Calculated properties

| formula | space group | system | experiment | functional | result |
|---|---|---|---|---|---|
| rutile SnO2 | P42/mnm | +2% biaxial strain in the (001) plane | unstrained SnO2 (P42/mnm): band gap 3.6 eV (300 K, optical) | GW (G₀W₀@PBE) | calculated band gap 1.53 eV |
| ZrTi3N4 | Pm-3m | -2% uniaxial strain along [001] | - | RPBE | density of states within about 0.2 eV of the Fermi level 0.439 states/eV per atom; energy relative to the unstrained cell 5.607 meV/atom; uniaxial stress, positive in tension -9.491 GPa |
| ordered Sn0.75Ge0.25Te | R3m | - | - | PBEsol | volume 30.3 Å³/atom |
| CrTiN2 | P4/mmm | +2.4% biaxial strain in the (110) plane | - | r2SCAN+rVV10 | net moment 0.65 μB/atom |